DFT results

* bcc iron [Im$\bar{3}$m]: GGA-PBE C12 152.7 GPa, C44 94.97 GPa, largest atomic spin magnetic moment 2.271 μB; vs measured: C12 141 GPa (α, bcc, single crystal, 298 K), C44 116 GPa (bcc, 250 K), ordered moment 2.2 μB (for Fe, neutron scattering)